formula	symmetry	case	expt.	theory	remark	computed VBM–CBM gap [eV]
Al2InNi3(101) slab	P4/mmm, #123	11.1 Å thick	-	PBEsol	-	0.0
ZnCu2RuY4(11-20) slab	R-3m, #166	4.9 Å thick	-	HSE06	-	0.0
Al4PbBaO8	Pm, #6	-	-	r2SCAN	-	4.7
Zn2Ca2SrSi2(11-20) slab	R-3m, #166	8.3 Å thick	-	HSE12s	-	0.0
CaYO2Cl	C2/m	(010) surface, 3.9 Å film	-	PBEsol	-	3.6
SnV7	I4/mmm, #139	-	-	r2SCAN	-	0.0
Ag2Mg4Ca(001) slab	P42/mnm, #136	6.8 Å thick	-	HSE06	-	0.0
VGeO4	I41md, #109	-	-	WC	doubtful: the gap is so narrow that the bands may be crossed or inverted	0.1
AgAlO2 (silver aluminium oxide)	I-42d, #122	(110) slab, 5.2 Å thick	bulk AgAlO2 (Pna21): band gap = 2.95 eV (powder)	r2SCAN	-	1.8
ScTaO4	Pmn21	(100) surface, 3.9 Å film	-	r2SCAN+rVV10	-	5.4
Nb3TeCl7	P-3m1, #164	2D form, thickness of 2 layers	-	HSE06+D3(BJ)	-	1.6
Ca3PbH2	Cmcm	(110) surface, 20.8 Å film	-	HSEsol	-	0.4
ZrTe3 (zirconium tritelluride)	P21/m, #11	-	band gap = 0 eV (monoclinic, a metal, no gap)	rVV10	-	0.0
Sn5AuSb4(100) slab	I4/mmm, #139	8.5 Å thick	-	HISS	-	0.0
Ni3Sr2(10-10) slab	P-3m1, #164	10.5 Å thick	-	vdW-DF-cx	-	0.0
SnPb2SSe2(100) slab	Imm2, #44	8.4 Å thick	-	N12	-	1.0
TiPrGe	P4/nmm, #129	-	-	r2SCAN	doubtful: the cell isn't fully relaxed	0.0
BiSbTe3	Pmn21, #31	2D form, thickness of 2 layers	-	HISS	-	1.2
Sc4AgCu2Ga	R-3m	(10-10) surface, 4.0 Å film	-	PBEsol	-	0.0
Sc2ZrZn	-	(110) film, about 9 Å thick (on the ordered crystal's own axes)	-	PBEsol	-	0.0
SnNa2I2Cl2	Cmmm, #65	-	-	HSE06	-	2.9
BaCa2Zn2Ga2	R-3m	-	-	HSE06	-	0.0
Nb3Ru3GeSi2	P-62m	-	-	r2SCAN	-	0.0
AlInTe3(001) slab	P21/c, #14	11.1 Å thick	-	HSE06	-	1.6